According to PBE, cubic Ta₆FeNi [Pm-3] has a density of states within about 0.2 eV of the Fermi level of 0.719 states/eV per atom. At the PBE+U level, monoclinic LiCr₂F₇ [C2/c] shows a largest spin moment on one atom of 2.920 μB. According to PBE, a freestanding sheet of MoTiSe₄ has a theoretical band gap of 0.00 eV. According to r²SCAN, TaNb3V2N6 [P3m1] (+1.5% biaxial strain in the (0001) plane) has a density of states within about 0.4 eV of the Fermi level of 0.164 states/eV per atom, an energy relative to the unstrained cell of 10.29 meV/atom and a mean in-plane stress, positive in tension of 10.89 GPa. According to PBEsol, Ga5N2P2As [I-4m2] has a theoretical band gap of 0.00 eV. According to PBE, C15 MgZn2 [Fd-3m] (started as R32) has a volume of 16.7 Å³ per atom. Experiment gives MgZn2 (P63/mmc) a volume of 16.23 Å³/atom (diffraction). At the rev-vdW-DF2 level, a sheet of SnGePCl (+0.75% biaxial strain in its plane) shows an energy relative to the unstrained cell of 0.534 meV/atom and a mean in-plane stress, positive in tension of 0.459 N/m. At the PBE level, rhombohedral MgCuPCl [R3m] (remark: doubtful: it includes the strain energy of another functional's geometry) shows a formation energy of -0.67 eV per atom. According to WC, tetragonal NaReO₄ (sodium rhenate(VII)) [I4₁/a] (biaxially strained by +3.6% in the (001) plane) (remark: doubtful) has a hole mass (harmonic mean over directions) of 3.229 m_e. At the PBE level, trigonal CdBeSeTe [P3m1] shows a mean electron effective mass of 0.11 electron masses. At the rigid-ion Morse (force field) level, tetragonal SrCaZrTiO₆ [P4₂/m] shows a volume of 12.7 Å³ per atom. At the r²SCAN level, monoclinic V₄GeSn₃ [Cm] shows a formation energy of 0.32 eV per atom. According to PET-OMAD-S+D3(BJ) (machine-learned potential), orthorhombic Sb₂S₃ (diantimony trisulfide) [Pnma] has a formation energy of -0.42 eV per atom. When it is measured, the formation enthalpy is -158 kJ/mol (orthorhombic). According to revPBE+D3(BJ), 2H-CuInO2 [P63/mmc] (+3.6% biaxial strain in the (0001) plane) has a theoretical band gap of 0.27 eV. According to GW (G0W0 from PBE), tetragonal PbSrTi₂O₆ [P4mm] has a theoretical smallest direct gap of 3.944 eV. According to PBEsol, orthorhombic SnSi₃ [Fmm2] (biaxially strained by +0.75% in the (010) plane) (remark: without LO-TO splitting) has a highest zone-center phonon frequency of 472 cm⁻¹. According to PBE, a freestanding sheet of HfMoS₄ (fixed WMoS₄ cell) has a density of states within about 0.2 eV of the Fermi level of 0.489 states/eV per atom. At the r²SCAN level, wurtzite boron monophosphide shows a volume of 11.6 Å³ per atom. Measurements on BP (F-43m) find a volume of 11.77 Å³/atom (diffraction). At the PET-OMat-S (machine-learned potential) level, a freestanding sheet of TiS₂ (titanium disulphide) shows a lowest optical phonon at the zone centre (negative if imaginary) of 54.34 cm⁻¹. At the SevenNet-l3i5 (machine-learned potential) level, tetragonal barium metatitanate (under uniaxial strain of -1% in the [100] direction) shows an energy relative to the unstrained cell of 0.751 meV/atom and a uniaxial stress, positive in tension of -1.767 GPa. According to vdW-DF-cx, monoclinic Mg₂CdZn₃O₆ [Cm] (-2.25% [001] uniaxial strain, lateral dimensions fixed) has a hole mass (harmonic mean over directions) of 0.757 m_e, an energy relative to the unstrained cell of 3.490 meV/atom and a uniaxial stress, positive in tension of -3.880 GPa. According to PBEsol, tetragonal NdBC [I4mm] has a volume of 15.4 Å³ per atom. At the PBE level, orthorhombic CaGa₂Al₂ [Imm2] shows a density of states within about 0.2 eV of the Fermi level of 0.265 states/eV per atom. At the bond-order (force field) level, CdZnTe2 [P3m1] (+1% biaxial strain in the (0001) plane, other dimensions held) shows a lowest optical phonon at the zone centre (negative if imaginary) of 62.14 cm⁻¹.